Computed values

Crystal, Space group, measured, Method, Computed band gap [eV]
tetragonal Ga2SiTe, #122, -, r2SCANh, 1.52
Na3PO4, Pmn21, -, DD-r2SCANH, 8.76
trigonal La3Ga5SiO14 (langasite), #143, -, r2SCANh, 5.40
monoclinic Bi4CdSe7, #11, -, HSE06, 1.34
wurtzite CdS, P63mc, band gap 2.5 eV, HSE06, 2.18
Sc2MoO6, P42/mnm, -, HSE06, 3.10
monoclinic Cu2InSe3, #9, -, HSE06+D3, 0.00
tetragonal Rh8Sn, #139, -, r2SCAN, 0.00
orthorhombic AgZnGaTe3, #20, -, r2SCAN+rVV10, 0.96
tetragonal Ba3Gd2O7, #139, -, HSE06, 0.00
antiperovskite Mg3AsN, #221, -, r2SCAN+rVV10, 2.05
NaZnAs, Pnma, -, HSE06, 1.05
BaLaMgRuO6, Cm, -, HSE06, 2.49
B1 lead selenide, -, band gap 0.28 eV (direct), HSE06, 0.78
double perovskite barium zinc tungstate, -, -, r2SCANh, 4.31
monoclinic Li4MnFe3O8, #12, -, r2SCAN+U, 1.17
orthorhombic SrFeSbO5, #55, -, r2SCAN+U, 2.06
wurtzite-derived zinc antimony nitride, -, "Zn2SbN3 (alloy, P63mc): band gap 1.55 eV (film, 4.25 K, near-band-edge photoluminescence)", r2SCAN, 0.65
Sn2TeI2, R-3m, -, HSE06+D3, 1.13
YNiSb, F-43m, -, HSE06, 0.45
CaPdSn, Pnma, -, r2SCAN+rVV10, 0.00
tetragonal Cu4HfTe4, #121, -, DD-RSH-CAM with spin-orbit coupling, 2.16
HfTi2N, C2/m, -, r2SCAN, 0.00
CaZn4O5, P3m1, -, r2SCAN, 0.89